Computed values

## Ge$_{2}$Ni$_{2}$Sr [I4/mmm, #139]
PBEsol results
mean atomic volume: 17.3 A^3/atom

## Ba$_{2}$O$_{6}$RuZr [P4/mmm, #123]
PBEsol results
mean atomic volume: 13.6 A^3/atom

## GeO$_{6}$Si$_{2}$ [C2, #5], -1.5% [100] uniaxial strain
PET-OMAD-S (machine-learned potential) results
mean atomic volume: 13.0 A^3/atom

## Co$_{6}$TaTi [P4/mmm, #123], +1.2% [100] uniaxial strain
RPBE results
mean atomic volume: 12.1 A^3/atom

## S$_{2}$SeZn$_{3}$ [Imm2, #44], -1% biaxial strain parallel to (010)
MACE-MPA-0 (machine-learned potential) results
mean atomic volume: 21.1 A^3/atom

## AlCdInO$_{4}$ [R3m, #160]
SevenNet-l3i5 (machine-learned potential) results
mean atomic volume: 12.7 A^3/atom

## pseudobrookite MgO$_{5}$Ti$_{2}$, +1% biaxial strain parallel to (001)
rigid-ion Morse (force field) results
mean atomic volume: 11.8 A^3/atom
measured: unstrained MgO5Ti2 (Cmcm): volume = 11.37 Å³/atom (diffraction)

## Li2V6O13 [C2/m]
PBE+U results
mean atomic volume: 11.7 A^3/atom
measured: volume = 11.09 Å³/atom (293 K, diffraction)

## NaO$_{4}$Re [I4$_{1}$/amd, #141]
vdW-DF results
mean atomic volume: 17.5 A^3/atom

## Ge$_{3}$Ni$_{2}$Pr [I4/mmm, #139]
PBE results
mean atomic volume: 17.5 A^3/atom

## P$_{2}$TaV [C2, #5]
PBEsol results
mean atomic volume: 14.4 A^3/atom

## cubic O$_{2}$Pr, pressurized to 4 GPa
PET-OMat-S (machine-learned potential) results
mean atomic volume: 15.1 A^3/atom
measured: O2Pr (Fm-3m) at ambient pressure: volume = 13.08 Å³/atom (diffraction)

## HfTaV2Si4 [Pmmm]
PBE results
mean atomic volume: 14.9 A^3/atom

## LiO$_{3}$Ta [P4/mbm, #127]
PBE results
mean atomic volume: 11.6 A^3/atom
measured: LiO3Ta (R3c): volume = 10.57 Å³/atom (293 K, diffraction)

## CoNi$_{3}$Si$_{8}$ [Pm$\bar{3}$m, #221], +0.75% biaxial strain parallel to (001)
MACE-MPA-0 (machine-learned potential) results
mean atomic volume: 13.3 A^3/atom

## F$_{4}$InTi [P$\bar{4}$3m, #215]
LDA results
mean atomic volume: 20.5 A^3/atom

## CdZn5O6 [P3m1], at 8 GPa
PBE results
mean atomic volume: 12.4 A^3/atom

## LuYAl2O6 [P4/mmm], at 4 GPa
PBE results
mean atomic volume: 9.9 A^3/atom

## InAl3As4 [Amm2], -1% biaxial strain in the (010) plane
SevenNet-l3i5+D3(BJ) (machine-learned potential) results
mean atomic volume: 24.0 A^3/atom

## Pt4AgCuIn2 [P4/mmm], -4.5% uniaxial strain along [110]
LDA results
mean atomic volume: 15.2 A^3/atom

## IrZrP2 [P4/nmm]
r²SCAN results
mean atomic volume: 16.0 A^3/atom

## BaNbO$_{6}$SrTi [F$\bar{4}$3m, #216]
SevenNet-0 (machine-learned potential) results
mean atomic volume: 13.4 A^3/atom

## Co$_{2}$FeNi [C2/m, #12]
EAM (force field) results
mean atomic volume: 11.2 A^3/atom

## B2 AgMg [Pm$\bar{3}$m, #221], +3% biaxial strain parallel to (001)
PW91 results
mean atomic volume: 19.0 A^3/atom
measured: unstrained AgMg (Pm-3m): volume = 17.64 Å³/atom (diffraction)

## InSe$_{2}$Ta [P$\bar{6}$m2, #187]
MACE-MPA-0 (machine-learned potential) results
mean atomic volume: 24.2 A^3/atom

## Br$_{2}$Cu [C2/m, #12], +0.8% biaxial strain parallel to (001)
PBE+D3(BJ) results
mean atomic volume: 24.7 A^3/atom
measured: unstrained Br2Cu (C2/m): volume = 25.58 Å³/atom (293 K, diffraction)

## Al$_{4}$Co$_{3}$Rh [Im$\bar{3}$m, #229], -0.75% biaxial strain parallel to (110)
PET-OMAD-S (machine-learned potential) results
mean atomic volume: 11.7 A^3/atom

## Cd$_{2}$SSe [Cm, #8], +0.5% biaxial strain parallel to (100)
MACE-MPA-0+D3(BJ) (machine-learned potential) results
mean atomic volume: 27.1 A^3/atom

## Ru2PAs [Pmc21]
PET-MAD-S 1.6 (machine-learned potential) results
mean atomic volume: 14.5 A^3/atom

## As$_{3}$Ga$_{4}$P [P3m1, #156]
PBE+D4 results
mean atomic volume: 22.2 A^3/atom

## SrCaSn2O6 [P4/mmm]
r²SCAN results
mean atomic volume: 13.2 A^3/atom

## Co$_{4}$IrSi$_{10}$ [I4/mmm, #139]
GFN1-xTB (tight binding) results
mean atomic volume: 14.2 A^3/atom